Sn3Si3N8 (Pm), B substituting for Si (site 1 of 3), 1 in 6 by GGA-PBEsol → theoretical width of the largest electronic gap close to E_F 1.393 eV, theoretical HOMO-LUMO gap 0.000 eV
epsilon-TaN(10-10) surface (P-62m, hexagonal), film thickness 16.3 Å by LDA → γ_surf 3.2 J m-2
tetragonal ordered K0.5Na0.5H (P4/mmm, tetragonal) by GGA-PBEsol → theoretical smallest valence-to-conduction band gap at the same k-point 2.524 eV
2H-WSe2, (0001) biaxial strain, ε_∥ = +0.8% by r2SCAN0 → theoretical width of the largest electronic gap close to E_F 2.188 eV, theoretical HOMO-LUMO gap 2.188 eV [measured: unstrained WSe2 (2H, P63/mmc): band gap = 1.3 eV (time-resolved ARPES)]